Calculated properties

Calculations on Pb3ZrTi2O9 (Pmm2) with PBEsol yield a lattice constant a of 3.958 Å, a lattice constant b of 11.77 Å, a lattice constant c of 4.286 Å, a density of 7.921 g/cm³ and a mean distance to the nearest neighbour of 2.017 Å. Calculations on FeB-type TiSi (uniaxial strain ∥ [001]: +0.8%) with PBEsol yield a lattice constant a of 6.441 Å, a lattice constant b of 3.616 Å, a lattice constant c of 5.004 Å, a density of 4.328 g/cm³, a mean distance to the nearest neighbour of 2.475 Å and a shortest distance from Ti to its first shell of neighbours of 2.557 Å. In the lab, TiSi (Pnma) shows a = 6.55, b = 3.64, c = 4.99 Å (published cell of synthetic TiSi, on the paper's own axes). In the lab, unstrained TiSi (orthorhombic, Pnma) shows a density of 4.24 g/cm³. With PBEsol, we obtain for C15 ZrCr2 a lattice constant a of 7.052 Å, a density of 7.395 g/cm³ and a mean distance to the nearest neighbour of 2.637 Å. When it is measured, a = 7.204 Å (C15). When ZrCr2 (phase not stated) is measured, the density is 6.8 g/cm³. Calculations on Mo5B6 (Cmmm) (-1.5% isotropic strain within the (001) plane) with PBEsol yield a lattice constant a of 3.021 Å, a lattice constant b of 21.95 Å, a lattice constant c of 3.173 Å, a density of 8.597 g/cm³, a mean distance to the nearest neighbour of 2.024 Å and a shortest distance from Mo to its first shell of neighbours of 2.277 Å. Calculations on Tm2Co5Sn9 (I4/mmm) with PBE yield a lattice constant a of 6.310 Å and a lattice constant c of 15.69 Å. With PBE, we obtain for ZrTi6N7 (R-3m) (P = 20 GPa) a lattice constant a of 2.976 Å, a lattice constant c of 51.10 Å, a density of 6.057 g/cm³, a mean distance to the nearest neighbour of 2.094 Å, a shortest distance from N to its first shell of neighbours of 2.075 Å and a longest distance from N to its first shell of neighbours of 2.216 Å. With PBEsol, we obtain for NaAg2 (Fd-3m) a lattice constant a of 7.848 Å, a density of 6.561 g/cm³ and a mean distance to the nearest neighbour of 2.934 Å. Experimentally, NaAg2 (Fd-3m) has a = 7.943 Å (powder X-ray diffraction). With PBE, we obtain for RuFe (Cmmm) a lattice constant a of 2.863 Å, a lattice constant b of 4.376 Å, a lattice constant c of 4.234 Å, a density of 9.823 g/cm³, a mean distance to the nearest neighbour of 2.556 Å and a shortest distance from Ru to another atom of 2.556 Å. Calculations on Cs2BaZrS4 (P-3m1) (P = 1 GPa) with PBE yield a lattice constant a of 4.071 Å, a lattice constant c of 16.87 Å, a density of 4.270 g/cm³, a mean distance to the nearest neighbour of 2.981 Å, a shortest distance from Zr to its first shell of neighbours of 2.691 Å and a longest distance from Zr to its first shell of neighbours of 2.691 Å. Calculations on ScGaInAlO6 (Cm) (uniaxial strain ∥ [010]: +0.8%) with PBEsol yield a lattice constant a of 12.77 Å, a lattice constant b of 3.196 Å, a lattice constant c of 5.938 Å, a density of 4.938 g/cm³, a mean distance to the nearest neighbour of 1.868 Å and a shortest distance from Ga to its first shell of neighbours of 1.830 Å. With r2SCAN, we obtain for In7AlN8 (Pm) (+0.5% isotropic strain within the (001) plane) a lattice constant a of 6.089 Å, a lattice constant b of 3.503 Å, a lattice constant c of 11.26 Å, a density of 6.519 g/cm³, a mean distance to the nearest neighbour of 2.092 Å and a shortest distance from In to its first shell of neighbours of 2.135 Å. With PBEsol, we obtain for Ti8Si5Ge3 (P2/m) (+1% uniaxial strain along [001]) a lattice constant a of 4.310 Å, a lattice constant b of 3.601 Å, a lattice constant c of 15.25 Å, a density of 5.215 g/cm³, a mean distance to the nearest neighbour of 2.611 Å and a shortest distance from Si to its first shell of neighbours of 2.580 Å. Calculations on PbSc2ZrO6 (R32) (at 4 GPa) with PBEsol yield a lattice constant a of 5.614 Å, a lattice constant c of 13.54 Å, a density of 6.525 g/cm³, a mean distance to the nearest neighbour of 2.043 Å, a shortest distance from Sc to its first shell of neighbours of 2.015 Å and a longest distance from Sc to its first shell of neighbours of 2.141 Å. Calculations on Pb2ZrSnO6 (R3m) (-1.5% uniaxial strain along [0001]) with PBE yield a lattice constant a of 5.909 Å, a lattice constant c of 14.45 Å, a density of 8.213 g/cm³, a mean distance to the nearest neighbour of 2.138 Å, a shortest distance from Sn to its first shell of neighbours of 2.051 Å and a longest distance from Sn to its first shell of neighbours of 2.125 Å. Calculations on InGa5N6 (Cm) with PBEsol yield a lattice constant a of 11.96 Å, a lattice constant b of 3.233 Å, a lattice constant c of 7.720 Å, a density of 6.315 g/cm³, a mean distance to the nearest neighbour of 1.957 Å and a β of the conventional cell of 105.3 °. With PBE, we obtain for AuCu5Sn6 (C2/m) (-3% isotropic strain within the (010) plane) a lattice constant a of 12.28 Å, a lattice constant b of 4.359 Å, a lattice constant c of 8.767 Å, a density of 8.687 g/cm³, a mean distance to the nearest neighbour of 2.591 Å and a shortest distance from Cu to its first shell of neighbours of 2.450 Å.